DFT results

Within revTPSS, full-Heusler Mn2VAl is found to have a spin moment at the Mn site of 1.40 μB and a spin moment at the V site of 0.77 μB. When Mn2VAl (Fm-3m) is measured, the ordered moment is 1.5 μB (L21, for Mn, 298 K, neutron powder diffraction) and the ordered moment is 0.9 μB (for V, by neutron diffraction).
BaMnO3 (P63mc) was studied in r2SCAN+D4, where its spin moment at the Mn site equals 2.38 μB. Measurements on BaMnO3 (hexagonal, P63/mmc) find an ordered moment of 3 μB (for Mn, 1.8 K).
SrMn2As2 (P-3m1) was studied in LAK, where its spin moment at the Mn site equals 4.20 μB. When it is measured, the ordered moment is 3.6 μB (trigonal CaAl2Si2-type, for Mn, neutron diffraction).
Within r²SCAN, La4Cu6MnS10 (P-1) is found to have a spin moment at the Mn site of 4.34 μB.
Within rev-vdW-DF2, FeB-type MnB is found to have a spin moment at the Mn site of 1.78 μB.
BaMn2P2 (I4/mmm) was studied in PBE+D3, where its spin moment at the Mn site equals 1.44 μB. Experimentally, it has an ordered moment of 4.2 μB (ThCr2Si2-type tetragonal, powder, for Mn, neutron diffraction).
Within vdW-DF3-opt2, MnIrSn (F-43m) is found to have a spin moment at the Mn site of 3.43 μB.
Within revTPSS, alpha-MnS is found to have a spin moment at the Mn site of 4.14 μB. As measured, it has an ordered moment of 5 μB (α, for Mn, 4.2 K).